DFT results

We ran PBEsol on NaSbF6 (Fm-3m) and found that its cell volume per atom is 18.7 A^3/atom. In experiments on it, the volume is 17.13 Å³/atom (diffraction).

When GeSnO4 (P2_1/c) (under biaxial strain of +1.6% in the (001) plane) is calculated with PBE, the frequency of the lowest Γ-point optical mode (negative values denote imaginary frequencies) is 123.0 cm^-1.